First-principles data

Within HSE06 hybrid DFT, the magnesium tin cadmium selenide Mg2SnCdSe4 [C2/m, monoclinic] ((010) plane strained biaxially by -0.75%) is found to have an atomic volume of 22.6 Å³/atom.
Within DFT (PBEsol), intermetallic UAu4Al [F-43m, cubic] is found to have an atomic volume of 19.3 Å³/atom.
Within DFT (PBEsol), W4NbSi3C8 [P3m1, trigonal] is found to have an atomic volume of 11.9 Å³/atom.
intermetallic LuCoPb [P63/mmc, hexagonal] was studied in r2SCAN meta-GGA, where its atomic volume equals 19.7 Å³/atom.
SnAu2SbBi2 [Cm] (at 4 GPa) was studied in HSE06 hybrid DFT (remark: doubtful: it relaxed to a cell whose proportions differ from the given one's by over 8%), where its atomic volume equals 26.1 Å³/atom.
Ga3BN2P2 [P3m1, trigonal] (pressurized to 12 GPa) was studied in DFT (PBEsol), where its atomic volume equals 12.8 Å³/atom.
Within r2SCAN meta-GGA, GaCdZnLiSe4 [I-4, tetragonal] ((110) plane strained biaxially by +1.5%) is found to have an atomic volume of 24.9 Å³/atom.
Te2O3F2 [P-1, triclinic] ([100] axis strained uniaxially by +1.2%) was studied in r²SCAN+D3(BJ), where its atomic volume equals 14.2 Å³/atom.
Within DFT (PBEsol), BaBPO5 [P3221, trigonal] is found to have an atomic volume of 12.8 Å³/atom. As measured, it has a volume of 12.77 Å³/atom (diffraction).
Within PET-OMat-S (machine-learned potential), Ga6PAs5 [Cm, monoclinic] is found to have an atomic volume of 23.3 Å³/atom.
XeF4 [I4/m, tetragonal] (pressurized to 4 GPa) was studied in r²SCAN+D3(BJ), where its atomic volume equals 13.5 Å³/atom.
VCu2 [Cmcm] was studied in DFT (PBEsol), where its atomic volume equals 12.0 Å³/atom.
Within MACE-MPA-0 (machine-learned potential), SnGe5Se5Te [P2/m, monoclinic] (pressurized to 3 GPa) is found to have an atomic volume of 23.1 Å³/atom.
Nb3B2 [P4/mbm] was studied in r²SCAN+SOC, where its atomic volume equals 12.7 Å³/atom.
W2S3Se [R3m, rhombohedral] was studied in PET-MAD-S 1.6+D3(BJ) (machine-learned potential), where its atomic volume equals 18.5 Å³/atom.
Within r2SCAN meta-GGA, the yttrium gallium selenide Y3GaSe2 [Immm, orthorhombic] is found to have an atomic volume of 24.6 Å³/atom.
the lead zirconium oxide PbZrO3 [P21/m, monoclinic] ([010] axis strained uniaxially by -2.4%) was studied in r2SCAN meta-GGA, where its atomic volume equals 13.8 Å³/atom. Experiment gives unstrained PbZrO3 (Pbam) a volume of 14.25 Å³/atom (300 K, diffraction).
Within PET-OMat-S (machine-learned potential), intermetallic Pt4CuZn3 [I4/mmm, tetragonal] ((110) plane strained biaxially by -3%) is found to have an atomic volume of 14.0 Å³/atom.
Within r²SCAN+rVV10, C6HBr2N3O6 [C2] (at 4.5 GPa) is found to have an atomic volume of 11.6 Å³/atom. Measurements on C6HBr2N3O6 (C2) at ambient pressure find a volume of 14.61 Å³/atom (296 K, diffraction).
ZrV3Se8 [R-3m] was studied in r²SCAN+rVV10, where its atomic volume equals 22.4 Å³/atom.
the cadmium tin oxide Cd2SnO4 [Fddd, orthorhombic] was studied in r²SCAN+D3(BJ), where its atomic volume equals 14.4 Å³/atom. In experiments on Cd2SnO4 (Pbam), the volume is 12.51 Å³/atom (diffraction).
intermetallic Ti2NbCu6Al3 [P4/mmm, tetragonal] was studied in r2SCAN meta-GGA (remark: doubtful), where its atomic volume equals 13.6 Å³/atom.
Within r2SCAN meta-GGA, the barium magnesium zinc arsenide Ba2MgZnAs4 [I-4m2, tetragonal] is found to have an atomic volume of 25.8 Å³/atom.
the yttrium manganese zirconium sulfide Y2MnZrS6 [R3, rhombohedral] ((10-10) plane strained biaxially by -1.6%) was studied in HSE06 hybrid DFT, where its atomic volume equals 22.6 Å³/atom.
PbSiO3 [Pm-3m, cubic] was studied in r2SCAN meta-GGA, where its atomic volume equals 10.2 Å³/atom. Experimentally, PbSiO3 (P2/c) has a volume of 14.93 Å³/atom (diffraction).
Within DFT (PBEsol), Ag2ZnSiSSe3 [Cm] (Cm order with 50% unlike pairs) is found to have an atomic volume of 22.7 Å³/atom.
the yttrium aluminum indium nitride Y2Al3InN6 [P1, triclinic] was studied in PET-OMAD-S (machine-learned potential), where its atomic volume equals 13.4 Å³/atom.
Within HISS+SOC, intermetallic Sc3Pd2Al4 [P-6, hexagonal] is found to have an atomic volume of 17.8 Å³/atom.
Within r2SCAN meta-GGA, SnGe2C3Si2 [P1, triclinic] ((001) plane strained biaxially by +2.4%) is found to have an atomic volume of 14.7 Å³/atom.
Ag2GeS3 [Cmc21, orthorhombic] was studied in SOGGA, where its atomic volume equals 21.2 Å³/atom. As measured, Ag2GeS3 (Cmc21) has a volume of 22.06 Å³/atom (diffraction).
Within DFT (PBEsol), intermetallic BaSrMg2In6 [C222, orthorhombic] ((001) plane strained biaxially by -1.5%) is found to have an atomic volume of 27.3 Å³/atom.
Within LDA+U, the rubidium sodium iron bromide Rb2NaFeBr6 [Immm, orthorhombic] (FM configuration) is found to have an atomic volume of 28.8 Å³/atom.